DFT results

## ClCuN (P-3m1)
r2SCAN+D3 results
ΔHf: -0.40 eV/atom

## CdCsScTe3 (Cmcm)
r2SCAN meta-GGA results
calculated bandgap energy: 1.36 eV

## CrSi2 (I4/mmm)
DFT (PBE) results
ΔHf: -0.37 eV/atom
expt.: CrSi2 (P6222): formation enthalpy = -83.7 kJ/mol (298 K, Knudsen effusion mass spectrometry)

## AgBaFTe (P4/nmm)
HSE06 hybrid DFT results
atomic volume: 25.2 A^3/atom

## NaO6Sb2Ta (P-31c)
r2SCAN meta-GGA results
atomic volume: 16.9 A^3/atom

## Co3O4 (C2/m)
r2SCAN+U+rVV10 results
remark: the magnetic order is undecided
magnetic moment per atom: 0.00 μ_B/atom

## I2SiY2 (P-3m1)
HSE06 hybrid DFT results
calculated bandgap energy: 0.42 eV

## Au4Se3Tl2 (Pmmn)
r2SCAN+rVV10 results
atomic volume: 25.0 A^3/atom

## H2NaPdRb (I4mm)
r2SCAN meta-GGA results
density: 3.55 g/cc
E_compound − E_competing phases: 57 meV atom⁻¹
cohesive energy: 2.37 eV/atom

## NaTi2VO6 (Cmcm)
r2SCAN+rVV10 results
density: 3.69 g/cc
E_compound − E_competing phases: 42 meV atom⁻¹
cohesive energy: 6.28 eV/atom

## OsSiTi (Ima2)
DFT (PBE) results
magnetic moment per atom: 0.00 μ_B/atom

## Mo2O8PbRb2 (R-3m)
r2SCAN meta-GGA results
magnetic moment per atom: 0.00 μ_B/atom

## Ge2LiN3 (Cc)
r2SCAN meta-GGA results
ion-clamped dielectric constant (r²SCAN): 4.92

## OSb2Yb4 (I4/mmm)
r2SCAN meta-GGA results
ΔHf: -1.80 eV/atom

## InLu3O6 (C2/m)
HSE06 hybrid DFT results
ΔHf: -3.10 eV/atom

## rock-salt NY (Fm-3m)
DFT (PBE) results
bulk modulus B: 159 GPa

## CrCl3 (P63/mcm)
HSE06 hybrid DFT results
calculated minimum direct energy gap: 4.05 eV
expt.: CrCl3 (monoclinic layered, C2/m): optical gap = 3.1 eV (optical transmission)

## I4S8SeV4 (P4/nmm)
r2SCAN+rVV10 results
calculated minimum direct energy gap: 0.96 eV

## Os3Si3Ti2W (Ima2)
DFT (PBE) results
density: 12.00 g/cc
E_compound − E_competing phases: 51 meV atom⁻¹
cohesive energy: 6.98 eV/atom
Fermi-level density of states: 0.50 per eV per atom

## O2Sr (I4/mmm)
G0W0@r2SCAN results
calculated smallest vertical QP gap minus fundamental QP gap (G₀W₀ without e–h interaction): 0.00 eV

## szmikite (MnSO4·H2O)
r2SCAN+U+rVV10 results
magnetic moment per atom: 0.00 μ_B/atom

## ordered Ba0.5Sr0.5MnP2 (Amm2)
r2SCAN meta-GGA results
ΔHf: -0.99 eV/atom

## LuS2Tl (R-3m)
r2SCAN+rVV10 results
density: 7.49 g/cc
E_compound − E_competing phases: -44 meV atom⁻¹
cohesive energy: 4.96 eV/atom

## AsO4Tl3 (P63)
HSE06 hybrid DFT results
calculated minimum direct energy gap: 3.58 eV

## K2Pd3Se4 (Fddd)
HSE06 hybrid DFT results
calculated bandgap energy: 1.46 eV

## AgKO (I4/mmm)
r2SCAN meta-GGA results
magnetic moment per atom: 0.00 μ_B/atom

## CoF3 (R-3c), no spin
r2SCAN+U results
ΔHf: -2.02 eV/atom
expt.: CoF3 (rhombic): formation enthalpy = -811 kJ/mol

## BaF4Mg (Cmc21)
r2SCAN meta-GGA results
ion-clamped dielectric constant (r²SCAN): 2.21

## Co5I2Se4 (P-4m2)
r2SCAN+rVV10 results
maximum magnetic moment on an individual atom: 2.28 μ_B
magnetization: 0.00 T
lowest energy among non-FM spin configurations, referenced to FM: -180 meV per magnetic atom

## BLaMoO6 (P21)
DFT (PBE) results
magnetic moment per atom: 0.00 μ_B/atom

## CGd2Se (R-3m)
r2SCAN meta-GGA results
density: 8.04 g/cc
E_compound − E_competing phases: -57 meV atom⁻¹
cohesive energy: 5.85 eV/atom
Fermi-level density of states: 0.02 per eV per atom

## Mg3AsP (P-3m1)
HSE06 hybrid DFT results
calculated minimum direct energy gap: 2.17 eV